1. VTi2C3 (space group P4/mmm): PBEsol formation energy per atom -0.8 eV/atom
2. GaS (space group P6_3/mmc), starting model isostructural with NiAs: HSE06+D3(BJ) (remark: doubtful: it includes the strain energy of another functional's geometry) formation energy per atom -0.5 eV/atom [expt.: GaS (hexagonal, P63/mmc): formation enthalpy -209.2 kJ/mol, or -1.084 eV/atom (298 K)]
3. SnZn3CdO6 (space group R3m): r2SCAN+D3(BJ) formation energy per atom -1.5 eV/atom
4. AlY3Mg2 (space group P-3m1): r2SCAN formation energy per atom -0.3 eV/atom
5. MgPt2Zn2Ga2 (space group R-3m): SCAN (remark: doubtful: it includes the strain energy of another functional's geometry) formation energy per atom -0.7 eV/atom
6. Ga3CuAs2Se2 (space group P-4m2): r2SCAN formation energy per atom -0.5 eV/atom
7. MgPb2SSe2 (space group Imm2): r2SCAN formation energy per atom -0.9 eV/atom
8. Zn3Be2Se3Te2 (space group R3m): HSE06 formation energy per atom -0.7 eV/atom
9. ZnSnSe2 (space group Cm): BEEF-vdW formation energy per atom -0.5 eV/atom
10. CdSr2Se2F2 (space group P-4m2): r2SCAN formation energy per atom -2.7 eV/atom
11. HfMo3C2N2 (space group P3m1): LDA (remark: doubtful: it includes the strain energy of another functional's geometry) formation energy per atom -0.6 eV/atom
12. B2 HfCo (space group Pm-3m): r2SCAN (remark: not the ground state) formation energy per atom -0.4 eV/atom [expt.: formation enthalpy -85.7 kJ/mol, or -0.444 eV per atom (by direct synthesis calorimetry)]
13. Ga2Li2S3Se (space group C2): SCAN (remark: doubtful: it includes the strain energy of another functional's geometry) formation energy per atom -1.1 eV/atom
14. Al2NP (space group Pmm2): HSE06 (remark: doubtful: it includes the strain energy of another functional's geometry) formation energy per atom -0.8 eV/atom
15. CaZnP (space group C2/m): MS-PBEl (remark: doubtful: it includes the strain energy of another functional's geometry) formation energy per atom -0.8 eV/atom
16. Pt4Si5Ge3 (space group P-43m): PBEsol formation energy per atom -0.4 eV/atom
17. In2ZnCu2Se5 (space group Cm): PBEsol formation energy per atom -0.4 eV/atom
18. KCsAsH (space group P3m1): RPA@r2SCAN formation energy per atom -0.4 eV/atom
19. Mg3Ba3Sb2AsH3 (space group R3): WC formation energy per atom -0.8 eV/atom
20. Cu2MnSnSSe3 (space group Cm): AM05 (remark: doubtful: it includes the strain energy of another functional's geometry) formation energy per atom -0.3 eV/atom
21. Mo2PtReS8 (space group P-6m2): BEEF-vdW formation energy per atom -0.4 eV/atom
22. Fe2CoPt2Ni (space group P4mm): PBEsol formation energy per atom -0.1 eV/atom
23. AuHf3 (space group Pm-3n): RPA@r2SCAN formation energy per atom -0.2 eV/atom
24. Au5Cu (space group P-3m1): PET-MAD-S 1.6 (machine-learned potential) formation energy per atom 0.0 eV/atom
25. GaNb4GeC2 (space group P-6m2): PET-OMat-S (machine-learned potential) formation energy per atom -0.6 eV/atom
26. AlInCaCl2F4 (space group C2): LDA formation energy per atom -2.9 eV/atom
27. CaZrSi2O7 (space group C2): r2SCAN formation energy per atom -3.3 eV/atom
28. Mg4Hg3Se7 (space group R3): PET-OMat-S (machine-learned potential) formation energy per atom -0.8 eV/atom
29. W4AlC2As (space group P-6m2): BEEF-vdW formation energy per atom 0.1 eV/atom
30. AlWS4 (space group C2/m): PBEsol formation energy per atom -0.7 eV/atom
31. VZrSi (space group P4/nmm): RPA@r2SCAN formation energy per atom -0.8 eV/atom
32. ZrNb3C2N2 (space group P4/mmm): PBEsol formation energy per atom -1.0 eV/atom